InTlTe5 (C2) / DFT (PBEsol) / shear modulus (VRH average): 14.06 GPa / polycrystalline Young's modulus (Hill): 33.91 GPa / frequency of the highest optical mode at Γ in the computed cell: 180.3 cm⁻¹ / ΔE relative to the I-4 ordered structure (100% unlike pairs): -1.249 meV/atom
Ga2InAlO6 (R3) / MACE-MPA-0 (machine-learned potential) / shear modulus (VRH average): 82.62 GPa / polycrystalline Young's modulus (Hill): 215.9 GPa / elastic stiffness constant C11: 332.0 GPa / elastic stiffness constant C12: 152.4 GPa / elastic stiffness constant C13: 108.4 GPa / elastic stiffness constant C33: 285.4 GPa
Fe4MnV (P-6m2) / MACE-MPA-0 (machine-learned potential) / shear modulus (VRH average): 74.62 GPa / polycrystalline Young's modulus (Hill): 186.0 GPa / elastic stiffness constant C11: 242.0 GPa / elastic stiffness constant C12: 74.69 GPa / elastic stiffness constant C13: 60.42 GPa / elastic stiffness constant C33: 226.6 GPa
CoLa2O4 (Cmmm) / MACE-MPA-0 (machine-learned potential) (remark: not the ground state) / shear modulus (VRH average): 55.61 GPa / polycrystalline Young's modulus (Hill): 146.3 GPa / frequency of the highest optical mode at Γ in the computed cell: 541.8 cm⁻¹ / ν_VRH: 0.315 / vL (polycrystal): 5.463 km s⁻¹ / transverse elastic wave velocity in the polycrystal: 2.837 km s⁻¹
Mo2WTaN4 (P3m1) / PET-OMat-S (machine-learned potential) / shear modulus (VRH average): 212.2 GPa / polycrystalline Young's modulus (Hill): 527.8 GPa / elastic stiffness constant C11: 547.0 GPa / elastic stiffness constant C12: 221.9 GPa / elastic stiffness constant C13: 212.7 GPa / elastic stiffness constant C33: 724.0 GPa
zinc-blende CuO / PET-MAD-S 1.6 (machine-learned potential) / shear modulus (VRH average): 16.59 GPa / polycrystalline Young's modulus (Hill): 48.21 GPa / elastic stiffness constant C11: 174.8 GPa / elastic stiffness constant C12: 167.3 GPa / elastic stiffness constant C44: 39.13 GPa / ν_VRH: 0.453 [lab value: CuO (C2/c): shear modulus 47 GPa (polycrystal, measured elastic data extrapolated to full density), Young's modulus 125 GPa (polycrystal, measured elastic data extrapolated to full density), Poisson's ratio 0.31 (polycrystal, measured elastic data extrapolated to full density)]
VTi7 (P-6m2) / MEAM (force field) / shear modulus (VRH average): 42.28 GPa / polycrystalline Young's modulus (Hill): 112.8 GPa / elastic stiffness constant C11: 162.4 GPa / elastic stiffness constant C12: 93.38 GPa / elastic stiffness constant C13: 74.71 GPa / elastic stiffness constant C33: 209.8 GPa
NiAuSn8 (C222) / SevenNet-l3i5 (machine-learned potential) / shear modulus (VRH average): 8.30 GPa / polycrystalline Young's modulus (Hill): 23.49 GPa / ν_VRH: 0.415 / vL (polycrystal): 2.656 km s⁻¹ / transverse elastic wave velocity in the polycrystal: 1.014 km s⁻¹ / elastic Debye temperature θD: 117.5 K
Mn5Co3Pt2 (P4/mmm) / MACE-MPA-0 (machine-learned potential) / shear modulus (VRH average): 81.22 GPa / polycrystalline Young's modulus (Hill): 212.4 GPa / elastic stiffness constant C11: 249.7 GPa / elastic stiffness constant C12: 123.3 GPa / elastic stiffness constant C13: 168.9 GPa / elastic stiffness constant C33: 245.8 GPa
AlSc3Si (Pm-3m) / DFT (PBE) / shear modulus (VRH average): 40.51 GPa / polycrystalline Young's modulus (Hill): 99.74 GPa / elastic stiffness constant C11: 171.2 GPa / elastic stiffness constant C12: 7.09 GPa / elastic stiffness constant C44: 24.19 GPa / ν_VRH: 0.231
TaTiO4 (I-4m2) / CHGNet 0.3.0 (machine-learned potential) / shear modulus (VRH average): 22.17 GPa / polycrystalline Young's modulus (Hill): 62.42 GPa / elastic stiffness constant C11: 268.0 GPa / elastic stiffness constant C12: 121.1 GPa / elastic stiffness constant C13: 92.77 GPa / elastic stiffness constant C33: 88.52 GPa
InBNP (P-6m2) / PBE+D3(BJ) (remark: doubtful) / shear modulus (VRH average): 17.76 GPa / polycrystalline Young's modulus (Hill): 48.92 GPa / elastic stiffness constant C11: 265.2 GPa / elastic stiffness constant C12: 226.0 GPa / elastic stiffness constant C13: -0.21 GPa / elastic stiffness constant C33: 23.30 GPa
Mo3TaN4 (P-3m1) / MACE-MPA-0 (machine-learned potential) / shear modulus (VRH average): 188.1 GPa / polycrystalline Young's modulus (Hill): 491.0 GPa / elastic stiffness constant C11: 658.8 GPa / elastic stiffness constant C12: 293.7 GPa / elastic stiffness constant C13: 269.1 GPa / elastic stiffness constant C33: 815.2 GPa
ordered In0.5Ga0.5N (P3m1) / PET-MAD-S 1.6 (machine-learned potential) / shear modulus (VRH average): 73.76 GPa / polycrystalline Young's modulus (Hill): 191.6 GPa / elastic stiffness constant C11: 257.7 GPa / elastic stiffness constant C12: 112.2 GPa / elastic stiffness constant C13: 93.57 GPa / elastic stiffness constant C33: 317.1 GPa
Mo3Al5 (Pmmm) / MACE-MPA-0 (machine-learned potential) (remark: doubtful: it relaxed to a cell whose proportions differ from the given one's by over 8%) / shear modulus (VRH average): 48.28 GPa / polycrystalline Young's modulus (Hill): 131.7 GPa / ν_VRH: 0.364 / vL (polycrystal): 6.231 km s⁻¹ / transverse elastic wave velocity in the polycrystal: 2.881 km s⁻¹ / elastic Debye temperature θD: 391.0 K
Ga2PAs (R3m) / PET-OMat-S+D3(BJ) (machine-learned potential) / shear modulus (VRH average): 43.67 GPa / polycrystalline Young's modulus (Hill): 109.4 GPa / elastic stiffness constant C11: 140.4 GPa / elastic stiffness constant C12: 45.07 GPa / elastic stiffness constant C13: 35.27 GPa / elastic stiffness constant C33: 150.7 GPa
zinc-blende SiGe (F-43m) / Tersoff (force field) / shear modulus (VRH average): 56.96 GPa / polycrystalline Young's modulus (Hill): 140.1 GPa / E − E(P3m1): -0.56 meV/atom / ν_VRH: 0.230 / Vickers hardness (empirical model): 8.601 GPa / vL (polycrystal): 6.424 km s⁻¹
HfSrSe3 (Pm-3m) / MACE-MPA-0 (machine-learned potential) / shear modulus (VRH average): 26.57 GPa / polycrystalline Young's modulus (Hill): 69.97 GPa / elastic stiffness constant C11: 118.9 GPa / elastic stiffness constant C12: 35.98 GPa / elastic stiffness constant C44: 19.57 GPa / ν_VRH: 0.317
ZrO2 (Fm-3m) / DFT-LDA / shear modulus (VRH average): 120.2 GPa / polycrystalline Young's modulus (Hill): 314.0 GPa / elastic stiffness constant C11: 586.1 GPa / elastic stiffness constant C12: 112.9 GPa / elastic stiffness constant C44: 73.55 GPa [lab value: Young's modulus 210 GPa (cubic), C11 410 GPa (cubic, single crystal, Y2O3-stabilised, 4-20 wt% Y2O3), C12 110 GPa (cubic, single crystal), C44 60 GPa (cubic, single crystal); ZrO2 (baddeleyite, P21/c): shear modulus 97 GPa]
SnC3O8 (C2) / SevenNet-0 (machine-learned potential) / shear modulus (VRH average): 54.77 GPa / polycrystalline Young's modulus (Hill): 135.8 GPa
RuPdSi2 (P21) / PET-OMat-S (machine-learned potential) / shear modulus (VRH average): 74.34 GPa / polycrystalline Young's modulus (Hill): 198.0 GPa / ν_VRH: 0.332 / vL (polycrystal): 6.035 km s⁻¹ / transverse elastic wave velocity in the polycrystal: 3.027 km s⁻¹ / elastic Debye temperature θD: 424.6 K
ordered Sc0.5Ga0.5N (P3m1), at the lattice parameters of InGaN2 / DFT (PBE) / shear modulus (VRH average): 59.02 GPa / polycrystalline Young's modulus (Hill): 151.9 GPa / elastic stiffness constant C11: 218.4 GPa / elastic stiffness constant C12: 78.35 GPa / elastic stiffness constant C13: 69.31 GPa
Pb7C3Ge4 (R3m) / PET-MAD-S 1.6 (machine-learned potential) / shear modulus (VRH average): 23.76 GPa / polycrystalline Young's modulus (Hill): 62.18 GPa / elastic stiffness constant C11: 84.63 GPa / elastic stiffness constant C12: 33.89 GPa / elastic stiffness constant C13: 38.03 GPa / elastic stiffness constant C33: 99.86 GPa
Al3PAs2 (P6_3mc) / GFN1-xTB (tight binding) / shear modulus (VRH average): 31.00 GPa / polycrystalline Young's modulus (Hill): 80.76 GPa / elastic stiffness constant C11: 113.4 GPa / elastic stiffness constant C12: 52.40 GPa / elastic stiffness constant C13: 36.11 GPa / elastic stiffness constant C33: 137.2 GPa